Calculated properties

Rb2AsI5 [I4mm, no. 107] by HSE => calculated least direct gap 2.77 eV
BaSrMg2Ta2N6 [Amm2, no. 38] by HSE => calculated least direct gap 2.89 eV
BeZnAsI [Cc, no. 9] by HSE => calculated least direct gap 2.81 eV, calculated band gap with spin-orbit coupling 2.59 eV
InGa3S6 [Pc, no. 7] by HSE => calculated least direct gap 2.66 eV, calculated band gap with spin-orbit coupling 2.66 eV
CaLaAlSiN4 [I-4, no. 82] by HSE => calculated least direct gap 4.22 eV, calculated band gap with spin-orbit coupling 4.11 eV, density 4.66 g/cm³, energy above competing phases 102 meV/atom
cadmium silicon phosphide [Pca21, no. 29] by HSE => calculated least direct gap 2.21 eV, calculated band gap with spin-orbit coupling 2.20 eV; vs observed: CdSiP2 (chalcopyrite, I-42d): smallest direct gap 2.65 eV (293 K, thermoreflectance), band gap 2.21 eV (300 K, pseudodirect, undoped)
β-germanium telluride by HSE => calculated least direct gap 0.42 eV
GdSiPN4 [I-4, no. 82] by HSE => calculated least direct gap 5.02 eV
SrSnTe2 [P-3m1, no. 164] by r2SCANh => calculated least direct gap 1.10 eV, calculated band gap with spin-orbit coupling 0.90 eV, density 5.47 g/cm³, energy above competing phases 31 meV/atom
AgCu2Ga3O6 [P63/mmc, no. 194] by HSE => calculated least direct gap 3.18 eV, calculated band gap with spin-orbit coupling 1.81 eV, density 6.59 g/cm³, energy above competing phases 29 meV/atom
Hf7TeO16 [P21, no. 4] by HSE => calculated least direct gap 4.31 eV
SrSi6N8 [Imm2, no. 44] by HSE => calculated least direct gap 4.86 eV
Y5Ru2O12 [C2/m, no. 12] by HSE => calculated least direct gap 2.25 eV
CaCdHf2O6 [R-3, no. 148] by HSE => calculated least direct gap 5.37 eV
Ba3Rh2O9 [P63/mmc, no. 194] by HSE => calculated least direct gap 2.20 eV
barium trimolybdate [P21/c, no. 14] by HSE => calculated least direct gap 3.81 eV
Ag2HgGeSe2S2 [Pc, no. 7], no spin by r²SCAN => calculated least direct gap 0.62 eV
FeGaBSe4 [I-4, no. 82] by HSE => calculated least direct gap 2.48 eV, calculated band gap with spin-orbit coupling 2.33 eV
Sr2TaN3 [Cmcm, no. 63] by r²SCAN => calculated least direct gap 1.22 eV
KMg2BiSe [Pnma, no. 62] by HSE06+D3 => calculated least direct gap 1.65 eV, calculated band gap with spin-orbit coupling 1.19 eV, density 4.75 g/cm³, energy above competing phases 62 meV/atom
SrCa2SnTe4 [R-3m] by HSE => calculated least direct gap 1.24 eV, calculated band gap with spin-orbit coupling 1.04 eV
InGaSbAs [P3m1] by HSE => calculated least direct gap 0.45 eV, calculated band gap with spin-orbit coupling 0.24 eV
indium monotelluride [P63/mmc, no. 194] by HSE => calculated least direct gap 0.92 eV, calculated band gap with spin-orbit coupling 0.81 eV; vs observed: InTe (P63/mmc): band gap 1.8 eV (film, 2 layers, scanning tunnelling spectroscopy)
BaAlGeN3 [Pmn21, no. 31] by HSE => calculated least direct gap 3.55 eV, calculated band gap with spin-orbit coupling 3.50 eV, density 5.68 g/cm³, energy above competing phases 42 meV/atom